DFT results

Ge1 Sb2 Te4 [R3m] / rev-vdW-DF2 / enthalpy of formation: -0.11 eV per atom [observed: Ge1 Sb2 Te4 (layered tetradymite-like, R-3m): formation enthalpy = -79.14 kJ/mol, or -0.1172 eV/atom (298 K, silver-saturated, extrapolated from 455-505 K, EMF of galvanic cells)]
Pt1 Si1 [P4/nmm] / RPBE (remark: doubtful: it includes the strain energy of another functional's geometry) / enthalpy of formation: -0.53 eV per atom [observed: Pt1 Si1 (Pnma): formation enthalpy = -120 kJ/mol, or -0.62 eV/atom (298.15 K)]
Ba2 Hf1 O6 Zr1 [P4/mmm] / GGA-PBE / electron band mass: 0.51 m_e
K2 O2 Pb1 [Immm] / GGA-PBEsol / enthalpy of formation: -1.03 eV per atom
rock-salt YbTe / HSE06+SOC / theoretical E_g: 0.89 eV [observed: band gap = 1.75 eV (upper end of a quoted experimental range)]
CuAu-ordered InGaSb2 / r2SCAN+D3(BJ) / transverse sound velocity v_t of the polycrystalline aggregate: 2.194 km s⁻¹ / Debye temperature (elastic): 230.2 K
fcc Tl, applied [001]–[110] shear of +1.5% / WC / density of states within about 0.2 eV of the Fermi energy: 0.546 states/eV per atom / mean magnitude of the group velocity on the Fermi surface: 11.50 10⁵ m/s / E_strain: 0.063 meV atom⁻¹ / shear stress τ: 0.091 GPa
SnSi11 [C2] / r2SCAN+rVV10 / directionally averaged hole effective mass (harmonic mean): 0.211 m_e